crystal	space group	method	V/N [Å³/atom]	experiment
NbMnB4	Immm	DFT-r2SCAN	8.9	-
Sr4Ni3H12	Im-3m	DFT-r2SCAN	10.6	-
PbBi6O12	P-1	DFT-r2SCAN	15.4	-
AlSi2Se6	I-42d	r2SCAN+rVV10	25.1	-
ZrOS (zirconium oxide sulfide)	P2_13	DFT-r2SCAN	15.6	volume = 15.40 Å³/atom (diffraction)
K4Pr2Se3S4	P2	r2SCAN+rVV10	28.8	-
BaRh3Ge2	P6/mmm	DFT-r2SCAN	18.3	-
Sc2Ti4O11	Cc	DFT-r2SCAN	10.8	-
B2 MgAg	-	DFT-r2SCAN	18.0	volume = 17.64 Å³/atom (diffraction)
ScZr2	R-3m	DFT-r2SCAN	23.7	-
U8VMo2Tc	Pmmm	DFT (LDA)	16.9	-
CaAgBiTe3	P3m1	DFT-r2SCAN	31.5	-
Ag3Sn2Si3P6	I-43m	r2SCAN+rVV10	19.9	volume = 19.60 Å³/atom (diffraction)
Na4SrPd	Cmcm	DFT-r2SCAN	34.3	-
ScHfInN	P6_3mc	DFT-PBEsol	16.5	-
SiPS	Pnma	DFT-r2SCAN	21.7	-